Computed values

formula, symmetry, case, theory, remark, heat of formation [eV/atom], experiment
SnSSe, -, 2D form, DFT-PBEsol, -, -0.36, -
WTaGe2Si2, No. 123, -, DFT-PBEsol, -, -0.31, -
6R-TaSe2, R3m, started as R3m (form 2), rev-vdW-DF2, doubtful: it includes the strain energy of another functional's geometry, -0.81, -
InLiO, No. 123, -, DFT-r2SCAN, -, -1.26, -
CuSiSb2, No. 123, -, MACE-MPA-0 (machine-learned potential), -, 0.42, -
PdTe2, Pa-3, -, LAK, doubtful: it includes the strain energy of another functional's geometry, -0.19, "PdTe2 (P-3m1): formation enthalpy -75.75 kJ/mol (298.15 K, solution calorimetry)"
Nb4ZrN5, No. 166, -, DFT (LDA), -, -1.58, -
CsRbPb2I6, No. 123, -, MACE-MPA-0+D3(BJ) (machine-learned potential), -, -1.25, -
EuPtAlZn2, No. 44, -, DFT-PBEsol, -, -0.60, -
Mg3HgSe2Te2, Pmmm, -, DFT-r2SCAN, -, -0.85, -
W2Sn3S5Se5, P3m1, -, rev-vdW-DF2, -, -0.36, -
Be12Cr, No. 139, -, PET-OMat-S (machine-learned potential), -, -0.08, -
Hf3Ti3AuAl2, No. 38, -, rSCAN, doubtful: it includes the strain energy of another functional's geometry, -0.29, -
HfTiO4, No. 166, -, DFT-PBE, doubtful: it includes the strain energy of another functional's geometry, -3.13, "HfTiO4 (orthorhombic alpha-PbO2 type, disordered, Pbcn): formation enthalpy -3.513 eV/atom (powder, 298 K, oxide-melt solution calorimetry with tabulated oxide enthalpies)"
Ba2SrZr3O9, Pmm2, -, DFT-r2SCAN, doubtful: it includes the strain energy of another functional's geometry, -3.61, -
InGa2N2As, No. 156, -, PW91, -, -0.03, -